HSE predicts that Bi<sub>2</sub>CuTi<sub>4</sub>(100) surface [I4/mcm] (thickness t = 10.5 Å) has a density of states within about 0.2 eV of the Fermi level of 0.757 states/eV per atom.

GGA-PBEsol gives Al<sub>2</sub>BP<sub>2</sub>As [I-4m2] an electron effective mass of 0.31 electron masses.

GGA-PBEsol gives a Si-for-C substitution (Si<sub>C</sub>) in AlTi<sub>3</sub>C [Cmcm] (1 out of 6) a substitution energy of 2.42 eV.

HSE gives ordered Cd<sub>0.2</sub>Hg<sub>0.8</sub>Te(100) surface [Imm2] (thickness t = 6.9 Å) (remark: doubtful: the cells may differ in a second way, such as a distortion that only some of them made, so their differences needn't come from the stated change) a calculated band gap of 1.53 eV. Experiment gives bulk Cd0.2Hg0.8Te (alloy, F-43m) a band gap of 0.15 eV (295 K, standard empirical value).

HISS gives a (100) film of Mg2Ag2In (about 8 Å thick (on the ordered crystal's own axes), with Hg for the outermost Ag) (remark: doubtful) a work function of 4.05 eV.

AM05 predicts that gamma-silicon nitride [Fd-3m] (remark: doubtful) has a hole mass (harmonic mean over directions) of 0.764 m_e.

HISS predicts that RhCoLa<sub>2</sub>O<sub>6</sub>(11-20) surface [R-3] (thickness t = 11.2 Å) has a largest spin moment on one atom of 3.207 μB.

r²SCAN gives a neutral native Ru interstitial (Ru<sub>i</sub>) in Zn<sub>8</sub>Ru<sub>3</sub>Y<sub>3</sub> [C2/m] (28-atom supercell) (remark: doubtful: a label or description may not fit the structure that was computed) a largest shift of a host atom of 2.924 Å.

LAK gives an I-for-Cl substitution (I<sub>Cl</sub>) (site 1 of 2) in NiCs<sub>2</sub>BrCl<sub>5</sub> [I4mm] (with 20% iodine) a median energy of the optical transitions of 3.167 eV.

r2SCAN+D3(BJ) predicts that yttrium niobate(010) surface [P2/c] (thickness t = 5.4 Å) has an ionization energy of 7.33 eV.

SCAN+rVV10 gives the (010) surface of MgCu2SiSSe3 [Cm] (4.0 Å film) (remark: doubtful: it includes the strain energy of another functional's geometry) a surface energy of 0.58 J/m².

r²SCAN predicts that SnAgAu<sub>4</sub>(100) surface [C2/m] (thickness t = 9.6 Å) has a surface energy of 0.68 J/m².

GGA-PBEsol predicts that SnTiS<sub>3</sub>Se(110) surface [Imm2] (thickness t = 10.1 Å) has an ionization energy of 5.52 eV.

MACE-MPA-0 (machine-learned potential) predicts that Sn<sub>2</sub>AuSb [R-3m] has a volume of 26.5 Å³ per atom.

PBEsol+DMFT gives lanthanum titanium trioxide(001) surface [C2/m] (thickness t = 11.7 Å) a largest lasting moment of a d shell in the paramagnet of 0.128 μB and a largest instantaneous moment of a d shell of 1.250 μB.

PBEsol+D3(BJ) predicts that a slab model of the (001) surface of AgMg<sub>2</sub>Sr (approximately 13 Å thick) has a work function of 3.32 eV.

HSE predicts that NbVO<sub>4</sub>(100) surface [Cmm2] (thickness t = 6.6 Å) (remark: doubtful) has a calculated band gap of 0.70 eV.

r²SCAN predicts that PdMoTiHf(110) surface [P4mm] (thickness t = 4.6 Å) has a density of states within about 0.2 eV of the Fermi level of 1.055 states/eV per atom.

r²SCAN gives ordered Sn<sub>0.5</sub>GeSi<sub>1.5</sub>N<sub>4</sub> [R-3m] a lattice constant a of 5.706 Å and a lattice constant c of 14.29 Å.

GGA-PBEsol predicts that MgV2O4 [P3m1] has a formation energy of -2.42 eV per atom.

HSE predicts that the neutral Au vacancy (V<sub>Au</sub>) (site 3 of 4) in InAu<sub>4</sub>Si [P-1] (relative to the pure elements, supercell of 36 atoms) (remark: doubtful: it includes the strain energy of another functional's geometry) has a formation energy of 0.45 eV.

HSE gives a Sb-for-Pb substitution (Sb<sub>Pb</sub>) (site 1 of 2) in Cd<sub>2</sub>Pb<sub>3</sub>S<sub>5</sub> [C2/m] (1 out of 9) a calculated widest gap near the Fermi level of 1.198 eV and a calculated gap between filled and empty levels of 0.000 eV.

BEEF-vdW gives the neutral Al vacancy (V<sub>Al</sub>) (next to 2 Ag, 4 Al and 6 Ti) in Al<sub>4</sub>AgTi<sub>3</sub> [P2/m] (relative to the pure elements, supercell of 32 atoms) (remark: doubtful: it includes the strain energy of another functional's geometry) a formation energy of 2.34 eV.

LDA gives a neutral Sn-on-Ti antisite in Zr3TiC2Sn2 [P3m1] (32-atom cell, from the pure elements) (remark: doubtful: it includes the strain energy of another functional's geometry) a formation energy of 3.87 eV.

DSH+SOC gives a Rb-for-Na substitution (Rb<sub>Na</sub>) (site 1 of 2) in BiMg<sub>2</sub>Na<sub>3</sub>O<sub>6</sub> [C2/m] (1 out of 12) a calculated gap between filled and empty levels of 5.016 eV.

GGA-PBEsol gives SnZrO3 [P4mm] a hole mass (harmonic mean over directions) of 0.502 m_e and a highest zone-centre vibration of the computed cell of 800.9 cm⁻¹.

LDA predicts that IrSrBa<sub>2</sub>O<sub>6</sub> [C2/m] (remark: doubtful: it includes the strain energy of another functional's geometry) has an energy of mixing from Ba3IrO6 and Sr3IrO6 in the C2/m structure of -74.65 meV/atom.

vdW-DF-C09 gives AuCu5Sn3Bi3 [P3m1] a density of states within about 0.4 eV of the Fermi level of 0.390 states/eV per atom.

r²SCAN predicts that the neutral Zn vacancy (V<sub>Zn</sub>) (site 3 of 4) in ordered Mg<sub>0.5</sub>Zn<sub>0.5</sub>S<sub>0.875</sub>Se<sub>0.125</sub> [P3m1] (48-atom supercell) has a mean outward shift of the defect site's first shell of neighbours of 0.124 Å and a largest shift of a host atom of 0.179 Å.

r²SCAN predicts that Ga<sub>3</sub>Ti<sub>2</sub>(110) surface [P4/m] (thickness t = 17.6 Å) has a surface energy of 2.11 J/m².

r²SCAN gives a Si-for-Ga substitution (Si<sub>Ga</sub>) in GaPtCoTi [R3m] (1 out of 8) a density of states within about 0.4 eV of the Fermi level of 0.228 states/eV per atom, a net spin moment of the cell of 0.011 μB and a largest spin moment on one atom of 1.705 μB.

GGA-PBEsol predicts that InYMg [P31m] has a lattice constant a of 7.455 Å and a lattice constant c of 4.613 Å.